DFT results

Formula  Symmetry  Case  Theory  Result  experimental value
AlHoO3  Pnma  -  r²SCAN  volume 10.1 Å³ per atom  volume = 10.16 Å³/atom (diffraction)
Ca10As6O26  P-3  (0001) surface  r²SCAN  surface energy 0.76 J/m²  -
Sn3Te2Se  P-3m1  -  r2SCAN+rVV10  formation energy -0.33 eV per atom  -
MgBeSi2N4  Pc  -  HSE  computed band gap 6.33 eV  -